Calculated properties

[LAK] D03-ordered triiron aluminide: Fe spin moment = 2.96 μB [experiment: ordered moment 1.46 μB (D03, for Fe, Fe1 site)]
[revPBE+D3] ErFeO3 (Pnma) (remark: 4f moments left out): Fe spin moment = 3.54 μB [experiment: ordered moment 4.6 μB (for Fe, 43 K)]
[optB86b-vdW] Fe2Mo3O8 (P63mc): Fe spin moment = 3.29 μB, Mo spin moment = 0.07 μB [experiment: ordered moment 4.61 μB (hexagonal polar, for Fe, 1.7 K, neutron powder diffraction)]
[LDA] BaFeSi4O10 (P4/ncc): Fe spin moment = 3.25 μB
[optB88-vdW] L10 iron platinum: Fe spin moment = 2.94 μB, Pt spin moment = 0.37 μB [experiment: ordered moment 2.8 μB (for Fe, by neutron diffraction, on a bulk sample)]
[r²SCAN] SrFe2As2 (I4/mmm): Fe spin moment = 2.86 μB [experiment: ordered moment 0.94 μB (for Fe)]
[r2SCAN+rVV10] FeBr2 (P-3m1): Fe spin moment = 3.54 μB [experiment: ordered moment 4.4 μB (hexagonal, for Fe, neutron diffraction)]
[r2SCAN+D3] L12 FePd3: Fe spin moment = 3.55 μB, Pd spin moment = 0.36 μB [experiment: ordered moment 2.73 μB (AuCu3 type, for Fe, literature value, atomic order possibly incomplete), ordered moment 0.35 μB (AuCu3 type, for Pd)]
[r²SCAN] szomolnokite (FeSO4·H2O) (C2/c): Fe spin moment = 3.42 μB
[revPBE] calcite-type ferric borate: Fe spin moment = 3.77 μB [experiment: ordered moment 4.7 μB (for Fe, 77 K)]
[HSE06+D3] FeGe(OH)6 (P1) (remark: D3 may have made this false): Fe spin moment = 3.51 μB
[optB88-vdW] mullite-type Bi2Fe4O9: Fe spin moment = 3.51 μB, O spin moment = 0.18 μB [experiment: ordered moment 3.52 μB (single crystal, for Fe, 15 K, single-crystal neutron diffraction)]
[r2SCAN+D3] D03 triiron silicide: Fe spin moment = 2.64 μB [experiment: ordered moment 2.4 μB (for Fe)]
[optB86b-vdW] cohenite (iron carbide): Fe spin moment = 1.82 μB
[optB88-vdW] LiFePO4 (LFP) (Pnma): Fe spin moment = 3.29 μB [experiment: ordered moment 4.09 μB (olivine, orthorhombic, for Fe, quoted from earlier work)]
[optB88-vdW] marcasite-type iron diselenide (Pnnm): Fe spin moment = 0.00 μB
[GGA-PBE] FeCr2O4 (iron(II) chromite) (Fd-3m): Fe spin moment = 3.10 μB, Cr spin moment = 2.34 μB
[r2SCAN+U] rhombohedral BiFeO3 (R3c): Fe spin moment = 3.90 μB [experiment: ordered moment 3.8 μB (for Fe, approximate)]
[r2SCAN0] almandine garnet Fe3Al2Si3O12: Fe spin moment = 3.61 μB
[optB86b-vdW] berthierite (FeSb2S4) (Pnma): Fe spin moment = 0.00 μB
[r2SCAN+U] BaFe12O19 (P63/mmc): Fe spin moment = 3.96 μB, O spin moment = 0.38 μB [experiment: ordered moment 4.27 μB (single crystal, for Fe, 4 K, single-crystal neutron diffraction)]
[PBE0] MgFe2O4 (Imma): Fe spin moment = 3.99 μB [experiment: MgFe2O4 (spinel, Fd-3m): ordered moment 2.48 μB (for Fe, Fe3+ on octahedral B site, 14 mol% Mg on A sites, neutron diffraction)]
[BEEF-vdW] Fe7C3 (Pnma): Fe spin moment = 2.04 μB
[GGA-PBE] Fe2TiO4 (iron orthotitanate) (Imma): Fe spin moment = 3.20 μB [experiment: Fe2TiO4 (phase not stated): ordered moment 4.2 μB (for Fe, 4.2 K)]